Simulation summary

epsilon-indium monoselenide (P-6m2), (0001) plane strained biaxially by -2.4% by LDA => lowest ω_opt(Γ) (< 0 if imaginary) 16.55 cm^-1
Al2CS (R3m) by LDA => formation energy per atom -0.51 eV per atom
CuPt-ordered InAlP2 (R3m), -3.6% biaxial strain in the (0001) plane by GFN1-xTB (tight binding) => V/N 22.7 Å3/atom
Zr2Al (I4/mcm) by r2SCAN => V/N 21.0 Å3/atom
Pd2HgAg (C2/m), +1% biaxial strain in the (010) plane by PBE => D(EF) 0.485 states/eV per atom, strain energy Es 1.866 meV/atom, direction-averaged in-plane stress σip (positive for tension) 1.710 GPa
FeMn3Si4 (R3) by PBEsol => calculated E_gap 0.00 eV
PtCo2Ni (P3m1), -2.4% [1-100] uniaxial strain, lateral dimensions fixed by EAM (force field) => strain energy Es 5.842 meV/atom, uniaxial stress σ (positive in tension) -6.734 GPa
TaWSe8 (P422) by LDA => formation energy per atom -0.39 eV per atom
Fe7Co (Im-3m) by PET-OMat-S (machine-learned potential) => formation energy per atom -0.02 eV per atom
SrBiSbO6 (P312) by PBEsol => mh* (harmonic average over directions) 3.723 mₑ
PbSn3Ge4 (Amm2) by PBE => V/N 30.7 Å3/atom
RuNiCu (Fmm2) by PBE => V/N 12.6 Å3/atom
LaTaN2O (Fmmm) by r2SCAN (remark: doubtful) => mh* (harmonic average over directions) 0.318 mₑ
PtSi (platinum silicide) (P63mc) by PBEsol => formation energy per atom -0.36 eV per atom; vs expt.: PtSi (Pnma): formation enthalpy -120 kJ/mol (298.15 K)
Re2S3Se (Pm) by PBE (remark: doubtful: it includes the strain energy of another functional's geometry) => formation energy per atom -0.33 eV per atom
CsCl-type rubidium bromide, +2.25% [110] uniaxial strain, lateral dimensions fixed by GW (G0W0 from PBE) => calculated lowest direct band-gap energy E_dir 6.544 eV; vs expt.: unstrained RbBr (rocksalt, Fm-3m): band gap 7.4 eV
HgCd2STe2 (P3m1) by Stillinger-Weber (force field) => shear modulus (VRH average) 21.42 GPa, Young's modulus (Voigt–Reuss–Hill average) 55.81 GPa, C11 76.48 GPa, C12 32.24 GPa, C13 30.79 GPa, C33 84.08 GPa
GaSe (gallium selenide), 2D sheet by PBE0@PBE => valence band maximum below the vacuum level 6.70 eV
GaAl4As5 (I-4) by PBE => mh* (harmonic average over directions) 0.196 mₑ
WMoSSe3 (Cm) by GFN1-xTB (tight binding) (remark: doubtful) => conduction-band effective mass 0.83 mₑ
CdZnTiSe4 (I-4), (001) plane strained biaxially by -1.5% by PET-OMAD-S (machine-learned potential) => V/N 25.0 Å3/atom
ScNbVMo (Pm), [100] axis strained uniaxially by +1.5% by vdW-DF-cx => density of states N(E) averaged over approximately EF ± 0.2 eV 1.291 states/eV per atom, average vF 2.814 10⁵ m/s
NaLiNb2O6 (R3), -2% biaxial strain in the (11-20) plane by PET-OMat-S (machine-learned potential) => V/N 11.7 Å3/atom
B2NSb (P3m1) by PET-OMat-S (machine-learned potential) => formation energy per atom 0.77 eV per atom